DFT results

compound	symmetry	system	theory	remark	result	experiment
cobalt manganese oxide CoMnO2	Pna2_1	-	r2SCAN+U	-	maximum magnetic moment on an individual atom 4.01 μB; volume magnetization μ0M 0.46 T; energy of the lowest non-ferromagnetic order relative to the ferromagnetic state -111 meV per magnetic atom	-
MnTi2Ta17Nb4S16	Pm	-	LDA	-	theoretical density 9.95 g/cm^3; energy relative to the most stable decomposition products 105 meV/atom; density of states at the Fermi energy 0.14 per eV per atom	-
barium iron titanium oxide BaFe2TiO6	R-3m	-	r2SCAN+U	-	volume per atom 13.3 Å³/atom	-
titanium manganese cobalt germanide TiMnCo4Ge2	I4_1/amd	(102) slab	r²SCAN	-	specific surface energy 2.12 J/m²	-
Nd2Zr3N3	C2/m	-	r²SCAN	4f moments left out	magnetization M 0.00 μB per atom	-
Ti3NbMn6Al2 intermetallic	P3m1	(01-13) slab	r²SCAN	-	specific surface energy 2.13 J/m²	-
orthorhombic perovskite SrTcO3	Pnma	-	HSE06	-	maximum magnetic moment on an individual atom 1.61 μB; volume magnetization μ0M 0.00 T; energy of the lowest non-ferromagnetic order relative to the ferromagnetic state -298.1 meV per magnetic atom	ordered moment = 1.9 μB (perovskite, powder, for Tc, earlier experiment)
potassium sodium scandium oxide K2NaScO3	Cmme	(101) slab	r²SCAN	-	specific surface energy 0.65 J/m²	-
gallium nitride GaN	Pnma	no spin	r²SCAN	-	formation energy -0.49 eV/atom	GaN (P63mc): formation enthalpy = -130 kJ/mol, or -0.67 eV per atom (a quantity whose measured values have been debated)
Co2NiCuBe3 intermetallic	I4mm	-	r²SCAN	-	shear modulus 97 GPa; tensile modulus 245 GPa	-
zinc-blende MnN(110)	-	no spin	PBEsol	-	specific surface energy 1.70 J/m²	-
K2SiC23N(PF6)F6	P1	-	r2SCAN+rVV10	-	shear modulus 57 GPa; tensile modulus 139 GPa	-
LiAgSn2F10·2H2O(101)	P1	-	r²SCAN	perhaps lowered by a distortion	specific surface energy 0.23 J/m²	-
Rh3WO8	P2	-	PBEsol	-	calculated energy gap 0.00 eV	-
AlGeO3	P-31m	-	r²SCAN	-	magnetization M 0.00 μB per atom	-
Ni2HfZrS6	C2/m	no spin	r2SCAN+rVV10	-	formation energy -1.08 eV/atom	-
Cs2ZnGe4S10	I-4	-	r²SCAN	-	r2SCAN-calculated ε_inf 3.83	-
Cs3SI	Cmcm	-	r²SCAN	-	calculated energy gap 1.82 eV	-
Li3Ba2SrBi3 intermetallic	P6_3/mcm	-	r2SCAN+rVV10	-	K0 31 GPa	-
tantalum fluoride TaF4	I4/mmm	-	the learned potential PET-MAD, at its own relaxed structure and not DFT's	-	MLIP-relaxed volume 13.02 Å³/atom; MLIP formation energy (MLIP-relaxed structures) -3.142 eV/atom; ML-potential decomposition energy (negative if stable, all structures relaxed with the same potential) 196 meV/atom	-
Sb3Te5	P2/c	-	r2SCAN+rVV10	-	formation energy -0.11 eV/atom	-
iron beryllium silicide Fe6BeSi	P-6m2	-	r²SCAN	-	formation energy -0.08 eV/atom	-
titanium iron gallium carbide Ti2Fe2GaC3	P6_3/mmc	(0001) slab, no spin	PBEsol	-	electron work function 4.36 eV	-
GeO2(111)	Pa-3	-	r²SCAN	-	ionization potential (IP) 8.27 eV	-